DFT results

Compound & Space group & System & Method & Remark & Result & lab value \\
\hline
AgAlTe2 & P21/c & - & PET-OMat-S (machine-learned potential) & - & volume per atom 31 A^3/atom & AgAlTe2 (I-42d): volume = 29.31 Å³/atom (diffraction) \\
Ba4Au2S4BrCl & P2/m & - & PBEsol & doubtful: the cells may differ in a second way, such as a distortion that only some of them made, so their differences needn't come from the stated change & volume per atom 33 A^3/atom & - \\
ScZrFeSi2 & C2/m & - & HSE06 & - & ΔH_f -0.6 eV atom⁻¹ & - \\
NiCu2Al(11-20) surface & R3m & 5.2 Å film & PBEsol & - & density of states within about 0.2 eV of the Fermi energy 0.577 states/eV per atom & - \\